Simulation summary

Tb3TlC (Pm-3m) | DFT-r2SCAN (remark: 4f moments left out) | magnetic moment per atom: 0.00 μB per atom
trigonal Au1 Co1 Sn2 (P-3m1), (01-11) slab, no spin | r2SCAN+rVV10 | specific surface energy: 1.42 J/m^2
orthorhombic Al1 Pd1 Tm1 (Pnma), interstitial hydrogen atom (H_i) | DFT-r2SCAN (remark: 4f moments left out) | E_b of one added H atom: 0.13 eV | excess volume of the cell with one added H atom over the pristine cell: 2.6 Å³ | net spin moment change of the simulation cell after inserting one hydrogen atom: 0.00 μB
orthorhombic Si2 Zr1 (Cmcm) | DFT-r2SCAN | atomic volume: 16.8 Å^3/atom; vs experimental value: volume 16.71 Å³/atom (diffraction)
LiPbP3O9 (P-1) | DFT-HSE06 | calculated lowest direct bandgap: 6.39 eV | density: 4.08 g/cm3
tetragonal Cu10 H1 Sb2 Y2 (P-4m2) | DFT-r2SCAN | ΔH_f: -0.27 eV atom⁻¹
NiZn (B2) with Zn richness of 1 | PBE (five facets) | percentage of {100} facets: 23.4 % | area fraction of the dominant facets: 76.6 % | spread of work function values: 280 meV | averaged surface stress: 1.80 N/m
trigonal Cu1 Sb2 Se4 (P-3m1) | DFT-PBE | density: 5.49 g/cm3 | energy above the convex hull of competing phases: 19 meV atom⁻¹ | atomization energy per atom: 2.98 eV atom⁻¹ | density of states at the Fermi level: 0.37 per eV per atom
monoclinic Ca1 I1 O2 Sb1 (P2_1/m) | DFT-r2SCAN | ΔH_f: -2.01 eV atom⁻¹
danburite (CaSi2B2O8) | DFT-r2SCAN | r2SCAN-calculated ε_inf: 2.70
orthorhombic Ba1 Cu1 (Pnma) | DFT-r2SCAN | magnetic moment per atom: 0.00 μB per atom
Pt2Ga3 (P-3m1) | DFT-r2SCAN | atomic volume: 16.4 Å^3/atom; vs experimental value: volume 15.95 Å³/atom (diffraction)
MoSe2: monolayer MoSe2 with 1 F, 1 Mo and 1 O added, and 1 Se removed, structure b09660 | PBEsol | E − E_start: 0.68 eV
rock-salt TiC | DFT-PBE | atomic volume: 10.2 Å^3/atom; vs experimental value: volume 10.13 Å³/atom (diffraction)
hexagonal Ba1 Ga1 Si1 (P-6m2) | r2SCAN+rVV10 | ΔH_f: -0.57 eV atom⁻¹
hexagonal Nb1 Rh5 (P-62m), (0001) slab | DFT-PBE | specific surface energy: 2.10 J/m^2